formula & space group & case & functional & remark & result & lab value \\
\hline
Al₄AsGa₄N₇ & Cm, #8 & point defect V_Ga× (site 1 of 4), 32-site supercell & HISS & doubtful: a missing or small moment may come from starting with too little spin, or none & density of states within about 0.4 eV of the Fermi level 0.131 states/eV per atom & - \\
AuMgY₄Zn₂ & R3̄m, #166 & - & LDA & - & density of states within about 0.4 eV of the Fermi level 0.878 states/eV per atom & - \\
Mo₃Nb₂W₄ & P3̄m1, #164 & (0001) surface, 8.2-Å-thick slab & PBEsol & - & surface energy 3.37 J/m² & - \\
IrNiV₆ & Pm3̄, #200 & point defect Ru_Ir, 1 of 4 replaced & HSE06 & - & density of states within about 0.4 eV of the Fermi level 0.646 states/eV per atom & - \\
Sc4SbTe3 & C2/m & I substituting for Te (site 1 of 2), 1 in 18 & MS-B86bl & - & substitution energy 1.39 eV & - \\
hafnium oxide & Pbcn, #60 & (010) surface, 11.4-Å-thick slab & LDA & - & electron affinity 3.09 eV & HfO2 (phase not stated): electron affinity 2.7 eV \\
Cd₃MgO₈Zn₄ & Pm, #6 & point defect S_O (site 8 of 8), 1 of 16 replaced & r2SCAN0 & - & calculated widest gap near the Fermi level 2.805 eV; calculated gap between filled and empty levels 2.805 eV & - \\
Al₂As₇Ga₄In & R3m, #160 & point defect V_Ga× (site 3 of 4), 42-site supercell & r²SCAN & - & calculated gap between filled and empty levels 0.000 eV & - \\
AlGa₃InP₅ & Cm, #8 & - & PBEsol & - & hole mass (harmonic mean over directions) 0.386 m_e; shear modulus (Hill average) 46.20 GPa; Young's modulus (Hill average) 116.5 GPa; Poisson's ratio (Hill average) 0.260; Vickers hardness (empirical estimate) 6.976 GPa & - \\
Ca5Pd2 & P-1 & - & r²SCAN & - & density of states within about 0.4 eV of the Fermi level 0.572 states/eV per atom & - \\
ZrNb4Mn5 & P4/mmm & - & r²SCAN & - & elastic constant C33 421.9 GPa; elastic constant C44 70.94 GPa; Poisson's ratio (Hill average) 0.300; longitudinal speed of sound in a polycrystal 6.412 km/s; transverse speed of sound in a polycrystal 3.429 km/s; elastic Debye temperature 467.2 K & - \\
anticotunnite lithium oxide & - & point defect Re_Li (3-fold site), dopant: Re, 6.25% & MN15 & doubtful & calculated widest gap near the Fermi level 4.483 eV & undoped Li2O (Fm-3m): optical gap 6.6 eV (optical absorption) \\
zinc-blende magnesium telluride & - & point defect Hf_Mg, 1 of 16 replaced & TASK & - & net spin moment of the cell 1.988 μB; largest spin moment on one atom 1.343 μB & - \\
FH₄Na₅ & R3̄m, #166 & point defect Naᵢ×, relative to the pure elements, supercell of 30 atoms & HSE06 & doubtful: it includes the strain energy of another functional's geometry & defect formation energy 3.53 eV & - \\
AlPd₂Pt & Fmmm, #69 & point defect Pb_Al, 1 of 8 replaced & LDA & - & density of states within about 0.4 eV of the Fermi level 0.583 states/eV per atom & - \\
BaYAgS2Se & Cmcm & As substituting for Se, 1 in 6 & r²SCAN & doubtful & net spin moment of the cell 0.996 μB; largest spin moment on one atom 0.250 μB & - \\
Rb$_{2}$KPdF$_{6}$ & #87 & neutral K on the Rb site, 30-atom cell, chemical potentials of the pure elements & r2SCAN+SOC & - & defect formation energy 0.11 eV & - \\
hexagonal InGaO3 & P63/mmc & Ta substituting for Ga, 1 in 6 & HSE06 & doubtful: the cell isn't fully relaxed & calculated widest gap near the Fermi level 2.717 eV; calculated gap between filled and empty levels 0.000 eV; net spin moment of the cell 1 μB; largest spin moment on one atom 0.321 μB & undoped InGaO3 (β-Ga2O3 type, C2/m): band gap 3.3 eV (approximate) \\
Mn₃PtS₈ & R3̄m, #166 & freestanding sheet, thickness 1 layer & LDA & - & electron affinity 5.99 eV & - \\
Hf₃Mg₃Zr & P6₃/m, #176 & (0001) surface, 12.3-Å-thick slab & HSE06 & - & work function 4.06 eV & - \\
B₁₂BaY & Fm3̄m, #225 & point defect Yᵢ×, 56-site supercell & MS0 & - & density of states within about 0.4 eV of the Fermi level 0.122 states/eV per atom & - \\
BiMg₆Sn₅ & C2/m, #12 & point defect Sb_Sn (site 3 of 3), 1 of 10 replaced & optB86b-vdW & - & density of states within about 0.4 eV of the Fermi level 0.440 states/eV per atom & - \\
Au₄In₂Sb & R3̄m, #166 & - & PET-MAD-S 1.6 (machine-learned potential) & - & volume 22.2 Å³ per atom & - \\
lithium azide & R3̄m, #166 & point defect O_N (1-fold site), 1 of 24 replaced & LDA & doubtful: the cell's symmetry or starting geometry may have kept it from a lower structure & largest spin moment on one atom 0.329 μB & - \\